Computed values

At the mBEEF level, MgCd₂S₂Te [P3m1, no. 156] (at 1.5 GPa) shows a volume of 27.0 Å^3/atom.
At the r²SCAN level, BaPtAuGe₂ [I-4m2, no. 119] shows a volume of 22.6 Å^3/atom.
According to PET-MAD-S 1.6 (machine-learned potential), CsHSe [Ama2, no. 40] has a volume of 33.2 Å^3/atom.
At the GGA-PBEsol level, ordered PbGe₀.₅Sn₀.₅ [P3m1, no. 156] (-1.6% biaxial strain in the (0001) plane) shows a volume of 34.0 Å^3/atom.
According to GGA-PBEsol, Ga₄SnSb₂S [I-42m, no. 121] has a volume of 26.6 Å^3/atom.
At the r²SCAN level, HfMoSn₂S₈ [C2/m, no. 12] (at 0.5 GPa) shows a volume of 22.8 Å^3/atom.
According to rVV10+SOC, CaF2-type PtAl₂ (-1.2% uniaxial strain along [111]) has a volume of 17.7 Å^3/atom. In experiments on unstrained PtAl2 (Fm-3m), the volume is 17.20 Å³/atom (diffraction).
At the PET-MAD-S 1.6 (machine-learned potential) level, Rb₂LaScS₄ [P-3m1, no. 164] shows a volume of 27.5 Å^3/atom.
According to HSEsol, PtAu₂ [C2/m, no. 12] has a volume of 16.2 Å^3/atom.
According to MACE-MPA-0 (machine-learned potential), Cu₂ZnIn₂Se₅ [Cm, no. 8] has a volume of 25.1 Å^3/atom.
At the HSE level, FrLuO2 [P63/mmc] shows a volume of 18.4 Å^3/atom.
According to PET-OMAD-S (machine-learned potential), RbLiWO₄ [I-4, no. 82] (-3.6% uniaxial strain along [001]) has a volume of 18.1 Å^3/atom.